Simulation summary

| compound | symmetry | case | functional | result | experiment |
|---|---|---|---|---|---|
| rock-salt YN | - | on the r2SCAN structure | evGW0 | calculated bandgap energy 1.11 eV | band gap = 1.5 eV |
| A15 Mo₃Si | - | - | optB86b-vdW | atomic volume 14.6 Å³/atom | volume = 14.58 Å³/atom (diffraction) |
| Bi4Ge3O12 | I-43d | - | PBE0 | enthalpy of formation -1.49 eV/atom | - |
| Tl2SeO4 | Pnma | - | r2SCANh | polycrystalline shear modulus G 6.86 GPa; aggregate Young's modulus 18.7 GPa; Poisson's ratio (polycrystalline average) 0.363; elastic modulus C11 29.9 GPa; elastic modulus C12 18.2 GPa; elastic modulus C13 15.3 GPa | - |